Formula; Space group; System; Functional; Remark; Result; measured
Mo2W; P-3m1, #164; -1.2% strain applied along the [0001] axis; PBE; -; "density of states within about 0.2 eV of the Fermi level 0.556 states/eV per atom; mean Fermi velocity 7.580 10⁵ m/s"; -
LuVGe4; F222; -; rSCAN; -; density of states within about 0.2 eV of the Fermi level 0.407 states/eV per atom; -
Mo2W2TaC5; P3m1, #156; -; r2SCAN; -; density of states within about 0.2 eV of the Fermi level 0.267 states/eV per atom; -
CuY2O4; I4/mmm, #139; using the Y2AuO4 cell parameters; PBE+U; doubtful; density of states within about 0.2 eV of the Fermi level 0.120 states/eV per atom; -
Al2NP; R-3m, #166; -; r2SCAN; -; "density of states within about 0.2 eV of the Fermi level 0.178 states/eV per atom; mean Fermi velocity 8.432 10⁵ m/s"; -
RuCoPtSi6; Imm2; -; PBE; -; density of states within about 0.2 eV of the Fermi level 0.234 states/eV per atom; -
TaNbP2; P3m1; -; r2SCAN; doubtful; density of states within about 0.2 eV of the Fermi level 0.412 states/eV per atom; -
Ti2SiGe; C2/m, #12; under biaxial strain of +2% in the (001) plane, other dimensions fixed; PBE; -; "density of states within about 0.2 eV of the Fermi level 0.608 states/eV per atom; energy relative to the unstrained cell 10.86 meV/atom; mean in-plane stress, positive in tension 5.264 GPa"; -
ZrHfCN; R3m, #160; -3% isotropic strain within the (0001) plane; PBEsol; -; "density of states within about 0.2 eV of the Fermi level 0.242 states/eV per atom; mean Fermi velocity 8.420 10⁵ m/s; energy relative to the unstrained cell 39.07 meV/atom; mean in-plane stress, positive in tension -17.80 GPa"; -
CoNi; P63/mmc; on the lattice of CoCu; r2SCAN; -; "density of states within about 0.2 eV of the Fermi level 1.047 states/eV per atom; mean Fermi velocity 3.388 10⁵ m/s; spin polarisation near the Fermi level -73.75 %; largest spin moment on one atom 1.934 μB"; unstrained CoNi (alloy, Fm-3m): ordered moment 1.8 μB (for Co, neutron diffuse scattering)
Cu2ScPS2; I4/mmm, #139; -3% strain applied along the [100] axis; optB86b-vdW; -; density of states within about 0.2 eV of the Fermi level 0.712 states/eV per atom; -
AgCo3Nb2; R-3m, #166; -0.5% strain applied along the [1-100] axis; PBE; -; "density of states within about 0.2 eV of the Fermi level 1.557 states/eV per atom; spin polarisation near the Fermi level -19.33 %; largest spin moment on one atom 1.330 μB; energy relative to the unstrained cell 0.230 meV/atom; uniaxial stress, positive in tension -0.985 GPa"; -
CrNa2O2; Immm, #71; -; PBEsol; -; "density of states within about 0.2 eV of the Fermi level 0.596 states/eV per atom; spin polarisation near the Fermi level 77.95 %; largest spin moment on one atom 3.124 μB"; -
Mo2W2Nb; Fmmm, #69; -; PBEsol; -; density of states within about 0.2 eV of the Fermi level 0.493 states/eV per atom; -
MoW2Ta2N5; C2, #5; under 6 GPa; PBEsol; -; density of states within about 0.2 eV of the Fermi level 0.397 states/eV per atom; -
WSi2 (tungsten disilicide); Fm-3m, #225; -; WC; -; "density of states within about 0.2 eV of the Fermi level 0.778 states/eV per atom; energy relative to the P6222 structure 844.7 meV/atom"; -
AlAg; P63/mmc, #194; using the CoAl cell parameters; PBE; -; density of states within about 0.2 eV of the Fermi level 0.265 states/eV per atom; -
TiZrSi4; F222, #22; +1.2% strain applied along the [100] axis; PBEsol; -; density of states within about 0.2 eV of the Fermi level 0.358 states/eV per atom; -
PtRu; P4/mmm, #123; -0.8% isotropic strain within the (001) plane; PBEsol; -; "density of states within about 0.2 eV of the Fermi level 1.321 states/eV per atom; mean Fermi velocity 4.905 10⁵ m/s; energy relative to the unstrained cell 2.763 meV/atom; mean in-plane stress, positive in tension -3.892 GPa"; -
Cr3TiN2; Imm2, #44; -; AM05; -; density of states within about 0.2 eV of the Fermi level 0.623 states/eV per atom; -
K2TaCl6 (potassium hexachlorotantalate(IV)); Fm-3m, #225; under 0.5 GPa; PBEsol; -; density of states within about 0.2 eV of the Fermi level 0.756 states/eV per atom; -
Au2Ag; Cmcm, #63; using the PdAu2 cell parameters; LDA; -; density of states within about 0.2 eV of the Fermi level 0.290 states/eV per atom; -
NaSn2As2; R-3m; at 2 GPa; PBE; -; density of states within about 0.2 eV of the Fermi level 0.331 states/eV per atom; -
NbScTe2; P-3m1, #164; -; r2SCAN; -; "density of states within about 0.2 eV of the Fermi level 0.442 states/eV per atom; mean Fermi velocity 2.773 10⁵ m/s"; -